Formula; Symmetry; System; Theory; Remark; Result; experiment
orthorhombic IrHf₂NbO₈; Cmm2; +2.4% uniaxial strain along [100]; DFT (LDA); doubtful; mean electron mass 0.60 electron masses; -
SiGe; P-6m2; -1.5% biaxial strain in the (10-10) plane; DFT-PBE; -; "energy relative to the unstrained cell 5.725 meV/atom; mean in-plane stress, positive in tension -2.828 GPa"; -
ZrO2; P42/nmc; +1.2% biaxial strain in the (001) plane; DFT-PBEsol; -; volume 11.3 Å³ per atom; unstrained ZrO2 (P42/nmc): volume = 11.13 Å³/atom (diffraction)
NbSSe; -; two-dimensional crystal; DFT-PBEsol; -; "lattice constant a 3.362 Å; mean distance to the nearest neighbour 2.500 Å; height between the outermost atoms 3.221 Å; shortest distance from S to its first shell of neighbours 2.451 Å; longest distance from S to its first shell of neighbours 2.451 Å"; -
tetragonal Ta₂Cu; P4/mmm; -; DFT-PBEsol; doubtful: it includes the strain energy of another functional's geometry; energy of formation 0.70 eV per atom; -
tetragonal CaTa₂O₆; P4₂/mnm; +2.4% biaxial strain in the (100) plane, other dimensions held; CHGNet 0.3.0 (machine-learned potential); -; "energy relative to the unstrained cell 16.77 meV/atom; mean in-plane stress, positive in tension 8.646 GPa"; -
rhombohedral Nb₃ReS₈; R3m; -; GFN1-xTB (tight binding); without LO-TO splitting; top optical phonon 374 cm⁻¹; -
cubic spinel ZnIn₂O₄; -; -1% uniaxial strain along [110]; PET-OMAD-S (machine-learned potential); -; "energy relative to the unstrained cell 0.569 meV/atom; uniaxial stress, positive in tension -1.499 GPa"; -